First-principles data

[DFT (r2SCAN)] CdZn₅O₆ [C222]: formation energy per atom = -1.53 eV per atom
[DFT (PBEsol)] Ta2WMo [P4/mmm]: direction-averaged ρλ = 6.907 10⁻¹⁶ Ω m², basal-plane ρλ = 6.836 10⁻¹⁶ Ω m², ρλ along the c-axis = 7.055 10⁻¹⁶ Ω m², isotropic Poisson ratio (VRH) = 0.351, polycrystalline longitudinal elastic wave velocity vl = 4.759 km/s, polycrystalline shear wave velocity = 2.280 km/s
[DFT (r2SCAN)] Fe2P [I4/mcm]: calculated VBM–CBM gap = 0.00 eV; vs measured: Fe2P (P-62m): band gap 0 eV (metallic, no gap)
[DFT (PBEsol)] Sc3Zr [P-6m2]: formation energy per atom = 0.00 eV per atom
[DFT (r2SCAN)] Mg2SnGeO6 [R3]: average electronic part of the relative permittivity = 3.494, orientationally averaged refractive index in the long-wavelength limit = 1.869, double refraction (ne − no) = -0.092
[r2SCAN+rVV10] TiWSe₂Te₂ [P-6m2]: frequency of the lowest Γ-point optical mode (negative values denote imaginary frequencies) = 20.32 1/cm
[M06-SX] TaNb₃Co₄Si₄ [P-43m]: cell volume per atom = 14.4 Å3/atom
[ωB97X] NaCd₂InS₄ [I-42m]: cell volume per atom = 25.9 Å3/atom
[DFT (r2SCAN)] ordered MgS₀.₅Te₀.₅ [I-42d], pressurized to 1 GPa: cell parameter a = 6.026 Å, unit-cell parameter c = 11.91 Å, ρ = 3.198 g/cc, avg. NN distance rNN = 2.532 Å, shortest bond length from Te to its first coordination sphere = 2.761 Å, d_max from Te to its first coordination shell = 2.761 Å
[PET-MAD-S 1.6 (machine-learned potential)] Co3Si [P63/mmc], +2.4% uniaxial strain along [0001]: elastic strain energy = 6.766 meV per atom, σ (uniaxial, tension positive) = 8.942 GPa
[r2SCAN+SOC] Ti2V2CN [Imm2]: electronic density of states near the Fermi level (within about 0.2 eV) = 0.462 states/eV per atom
[DFT (PBEsol)] Y₃AgZn₂ [P4/mmm]: cell volume per atom = 22.1 Å3/atom
[AM05] Ni₅InP [P4/mmm]: formation energy per atom = -0.38 eV per atom
[r2SCANh+SOC] In4GaP3Sb2 [R3m], +0.8% biaxial strain in the (11-20) plane: elastic strain energy = 1.564 meV per atom, half-trace of the in-plane stress tensor (compression negative) = 1.073 GPa
[DFT (PBEsol)] GaAl₅ [P-3m1]: room-temperature resistivity = 3.8 uOhm cm
[DFT (r2SCAN)] LiTiRhSn [F-43m]: electron band mass = 0.91 m_0
[optB88-vdW] Sc₂InGaN₄ [P3m1], uniaxial [0001] strain of +0.8%: cell volume per atom = 14.2 Å3/atom
[DFT (r2SCAN)] Cd₆Si₂N [Fm-3m], using the Mg₆Si₂N cell parameters: electronic density of states near the Fermi level (within about 0.2 eV) = 0.253 states/eV per atom
[MACE-MPA-0 (machine-learned potential)] Rh₂PtInB [P4/mmm]: formation energy per atom = -0.41 eV per atom
[DFT-LDA] NiZnGa [Imma] (remark: doubtful: it includes the strain energy of another functional's geometry): formation energy per atom = -0.28 eV per atom
[DFT (PBEsol)] CaIn2SiGe [C2/m]: avg. distance from Ge to its 7 NNs = 2.880 Å, avg. distance from Si to its 7 NNs = 2.869 Å
[rVV10] FeAs₂O [Pmc2₁]: formation energy per atom = -0.33 eV per atom
[DFT (PBEsol)] Cr₃Al [Fm-3m] (remark: doubtful): electronic density of states near the Fermi level (within about 0.2 eV) = 0.537 states/eV per atom, mean Fermi velocity ⟨vF⟩ = 1.933 10⁵ m/s, near-EF spin polarization = -17.87 %, largest single-site spin moment (m_max) = 1.907 μ_B
[Stillinger-Weber (force field)] Cd2STe [P-4m2], +3.6% uniaxial strain along [100], other dimensions held: elastic strain energy = 9.406 meV per atom, σ (uniaxial, tension positive) = 2.873 GPa
[DFT (r2SCAN)] ScInCO [R-3m]: ρ = 5.598 g/cc, avg. NN distance rNN = 2.219 Å, cell parameter a = 3.426 Å, unit-cell parameter c = 32.87 Å, mean distance between the indium site and the 4 closest atoms = 2.205 Å
[DFT (PBEsol)] SnHf2SiO8 [Immm] (remark: without LO-TO splitting): top zone-centre optical mode = 805 1/cm
[DFT (PBEsol)] Y₃Ga [P4/mmm]: electronic density of states near the Fermi level (within about 0.2 eV) = 1.096 states/eV per atom, mean Fermi velocity ⟨vF⟩ = 2.569 10⁵ m/s, ħω_p (directional average) = 3.415 eV, bare in-plane plasma frequency ωp,ab = 3.323 eV, unscreened plasma frequency along c = 3.591 eV, direction-averaged ρλ = 14.00 10⁻¹⁶ Ω m²
[MS2] ordered CuBr₀.₅I₀.₅ [P4₂cm]: mh* (harmonic average over directions) = 0.814 m_0
[BLYP] YAlO2S [P4mm]: static k value = 11.5
[DFT (r2SCAN)] Ac₄N₂O₃ [C2/m]: static k value = 28.2
[GAM] TaNb2W2Ti [Cmmm]: electronic density of states near the Fermi level (within about 0.2 eV) = 1.191 states/eV per atom
[DFT (r2SCAN)] Y4Au3Li [P4/mmm], +2.4% biaxial strain in the (001) plane: cell parameter a = 3.716 Å, unit-cell parameter c = 14.14 Å, ρ = 8.108 g/cc, avg. NN distance rNN = 3.103 Å, shortest bond length from Li to its first coordination sphere = 3.273 Å, d_max from Li to its first coordination shell = 3.716 Å